Simulation summary

We ran r2SCAN+rVV10 on rocksalt LiBr (Fm-3m) and found that its atomic volume is 20.1 Å3/atom. In the lab, it shows a volume of 20.81 Å³/atom (diffraction).
When La₂HfO₄ (C2/m) is calculated with r2SCAN+rVV10, the atomic volume is 17.5 Å3/atom.
We ran r2SCAN+rVV10 on BaCdInBi₂ (P6₃/mmc) and found that its atomic volume is 35.7 Å3/atom.
We ran DFT-r2SCAN on TaGe₉ (I-4) and found that its atomic volume is 23.7 Å3/atom.
We ran r2SCAN+U+rVV10 on CaCu2MnTc4O12 (Immm) and found that its atomic volume is 10.6 Å3/atom.
When Sm₄EuNi₃C (Cmcm) is calculated with DFT-r2SCAN, the atomic volume is 22.9 Å3/atom.
When Mn₃Cu₃Ge₂ (P-6m2) is calculated with DFT-r2SCAN, the atomic volume is 13.1 Å3/atom.
We ran DFT-r2SCAN on Co2GaAs (P-6m2) and found that its atomic volume is 13.4 Å3/atom.
We ran r2SCAN+U on Mn₆Fe₂W₃O₁₈ (P1) and found that its atomic volume is 11.5 Å3/atom.
We ran r2SCAN+rVV10 on CrZn₃P₄ (I-42m) and found that its atomic volume is 19.2 Å3/atom.
When Ga₂TiO₂ (C222₁) is calculated with DFT-r2SCAN, the atomic volume is 14.2 Å3/atom.
We ran DFT-r2SCAN on W₄MoSi (P4/nmm) and found that its atomic volume is 15.2 Å3/atom.
We ran r2SCAN+U on CrTc₂O₂F₇ (C2/c) and found that its atomic volume is 12.5 Å3/atom.
When NaHgBi (Pnma) is calculated with r2SCAN+rVV10, the atomic volume is 28.6 Å3/atom.
When ScNiZn₃Bi₄ (P1) is calculated with r2SCAN+rVV10, the atomic volume is 23.4 Å3/atom.
We ran OFR2 on VWFe6 (Amm2) and found that its atomic volume is 11.3 Å3/atom.